Computed values

With DFT-PBEsol, we obtain for B2 YZn in Pm-3m, No. 221 a V/N of 21.8 Å3/atom. In the lab, YZn (Pm-3m) shows a volume of 22.56 Å³/atom (diffraction).

With PET-OMAD-S+D3(BJ) (machine-learned potential), we obtain for CuPt-ordered GaAlAs2 in R3m a bulk modulus of 71 GPa.

Calculations on Co4PdPt in R-3m, No. 166 with EAM (force field) yield an elastic stiffness c11 of 279.0 GPa, an elastic stiffness c12 of 155.3 GPa, an elastic stiffness c13 of 38.91 GPa, an elastic stiffness c33 of 349.7 GPa and an elastic stiffness c44 of -46.65 GPa.

With DFT-PBEsol, we obtain for Ba2LaO6Ru in R-3, No. 148 a net magnetic moment μ of 0.30 Bohr magnetons per atom.

Calculations on β′-AgZn with revPBE+D3(BJ) yield a calculated band gap of 0.00 eV. As measured, AgZn (phase not stated) has a band gap of 0 eV (metallic, no gap).

Calculations on Fe5Si3 in P63/mcm, No. 193 (+2% equibiaxial strain in (0001)) with PW91 yield an electronic DOS in a window of about ±0.4 eV centered on the Fermi energy of 0.918 states/eV per atom, a spin polarization ratio near the Fermi energy of -44.67 % and a largest atomic spin magnetic moment of 1.797 μ_B. In the lab, unstrained Fe5Si3 (D8_8 (Mn5Si3 type), P63/mcm) shows an ordered moment of 1.05 μB (for Fe, 0 K, 4d site).

With DFT-PBE, we obtain for gallium nitride (-1.2% equibiaxial strain in (11-20)) a V/N of 11.6 Å3/atom. When unstrained GaN (P63mc) is measured, the volume is 11.52 Å³/atom (diffraction).

With DFT (r2SCAN), we obtain for NbSi2W in Immm, No. 71 a calculated band gap of 0.00 eV.

Calculations on HfPtSi in Pnma (+1% biaxial strain in the (001) plane) with DFT (r2SCAN) yield a V/N of 16.2 Å3/atom. In experiments on unstrained HfPtSi (Pnma), the volume is 15.91 Å³/atom (diffraction).

Calculations on InAl2P2As in P3m1 with GW (G0W0 from PBE) yield a calculated lowest direct band-gap energy E_dir of 2.426 eV.

With DFT (r2SCAN), we obtain for thallium lead iodide in Pm-3m, No. 221 a V/N of 49.6 Å3/atom. When TlPbI3 (Cmcm) is measured, the volume is 40.81 Å³/atom (diffraction).

With MACE-MPA-0 (machine-learned potential), we obtain for ordered Sn0.125Ge0.875 in P3m1, No. 156 a lowest optical-branch frequency at the BZ center (negative for an imaginary mode) of 46.60 cm⁻¹.

With PET-OMat-S (machine-learned potential), we obtain for an atomically thin sheet of LuNbSe4 (uniaxial strain εyy = +0.75%, y in-plane and ⊥ shortest lattice vector) a strain-induced change in total energy of 0.373 meV atom⁻¹ and a uniaxial membrane stress (negative in compression) of 0.384 N/m.

Calculations on AuCs3Se in P63/mmc, No. 194 with DFT-PBEsol yield a reciprocal of the direction-averaged inverse hole effective mass of 2.893 m0.

Calculations on SSeTeZn3 in Imm2, No. 44 with optB88-vdW yield a calculated band gap of 1.20 eV.

With DFT-PBE, we obtain for ordered In0.75Ga0.25P in P-43m, No. 215 (-1.2% equibiaxial strain in (111)) an effective mass of electrons of 0.06 m0.